tetragonal TaAu5 (space group P4/mmm), +0.75% uniaxial strain along [100]
functional: DFT-LDA
volume: 16.6 Å³/atom

orthorhombic MnCoB2 (space group Pmc21)
functional: mBEEF
total magnetic moment per atom: 0.54 μB/atom
expt.: Co0.5Mn0.5B (alloy, Pnma): saturation moment per atom = 0.4245 μB (VSM)

rhombohedral MoFeIrSi (space group R3m)
functional: r2SCAN meta-GGA
total magnetic moment per atom: 0.00 μB/atom

tetragonal TaFeGa5 (space group P4/mmm)
functional: PBEsol+DMFT
largest screened d-shell local moment in the paramagnetic phase: 0.224 μB
maximum equal-time d-shell moment: 1.681 μB
quasi-particle mass in units of the bare band mass: 1.160

Zn2Pb4I11Br (space group Pm)
functional: HSE06 hybrid DFT
calculated E_g: 2.65 eV

Ta2Ru4CoNi (space group P4/mmm)
functional: HSE06 hybrid DFT
remark: doubtful: it includes the strain energy of another functional's geometry
ΔE_f: -0.21 eV per atom

tetragonal SnSi3 (space group P-4m2)
functional: r2SCAN+SOC
remark: doubtful: it includes the strain energy of another functional's geometry
ΔE_f: 0.14 eV per atom

orthorhombic C8O4Se2 (space group Pca21), on the lattice of C8O4S2
functional: r2SCAN+D3(BJ)
electron effective mass: 2.58 m_0